First-principles data

In experiments on InN (F-43m), the highest zone-centre phonon is 457 cm⁻¹ (film, Raman scattering). When rock salt indium nitride is calculated with TPSS (remark: without LO-TO splitting), the highest phonon wavenumber at q = 0 (without LO–TO splitting) is 289 1/cm.

When ordered InSb₀.₂As₀.₈ [R3m, rhombohedral] is calculated with MACE-MPA-0 (machine-learned potential) (remark: without LO-TO splitting), the highest phonon wavenumber at q = 0 (without LO–TO splitting) is 208 1/cm.

When In3GaSe4 [I-42m] (on the lattice of In3GaTe4) is calculated with PBEsol (remark: without LO-TO splitting), the highest phonon wavenumber at q = 0 (without LO–TO splitting) is 232 1/cm.

We ran PBE+D3(BJ) on B₈N₆PAs [Pmm2, orthorhombic] (remark: without LO-TO splitting) and found that its highest phonon wavenumber at q = 0 (without LO–TO splitting) is 1576 1/cm.

We ran PET-OMat-S (machine-learned potential) on Ag₅NiSn₂ [Pmmn, orthorhombic] (remark: without LO-TO splitting) and found that its highest phonon wavenumber at q = 0 (without LO–TO splitting) is 156 1/cm.

When LiBiO₃ (lithium bismuthate) [R3̄, rhombohedral] (at the lattice parameters of LiNbO₃) is calculated with r²SCAN (remark: without LO-TO splitting), the highest phonon wavenumber at q = 0 (without LO–TO splitting) is 619 1/cm.

We ran PET-MAD-S 1.6 (machine-learned potential) on Y2In5N7 [R-3m] (remark: without LO-TO splitting) and found that its highest phonon wavenumber at q = 0 (without LO–TO splitting) is 579 1/cm.

We ran SevenNet-0 (machine-learned potential) on Fe₂Co₃Cu₃ [P4mm, tetragonal] (remark: without LO-TO splitting) and found that its highest phonon wavenumber at q = 0 (without LO–TO splitting) is 247 1/cm.

When CeHf [R3̄m, rhombohedral] is calculated with PET-OMat-S (machine-learned potential) (remark: without LO-TO splitting), the highest phonon wavenumber at q = 0 (without LO–TO splitting) is 100 1/cm.

When TiVMnCo [P4mm, tetragonal] is calculated with PET-OMat-S (machine-learned potential) (remark: without LO-TO splitting), the highest phonon wavenumber at q = 0 (without LO–TO splitting) is 348 1/cm.

Measurements on unstrained InP (zinc blende (B3), F-43m) find a highest zone-centre phonon of 306.9 cm⁻¹ (confocal micro-Raman). We ran LDA on zinc-blende InP [F-43m] (-2% biaxial strain in the (001) plane) (remark: without LO-TO splitting) and found that its highest phonon wavenumber at q = 0 (without LO–TO splitting) is 318 1/cm.

When KLi₂BN₂ [I4/mmm, tetragonal] (biaxial ε∥ = +0.5%, (110) plane) is calculated with LDA (remark: without LO-TO splitting), the highest phonon wavenumber at q = 0 (without LO–TO splitting) is 1710 1/cm.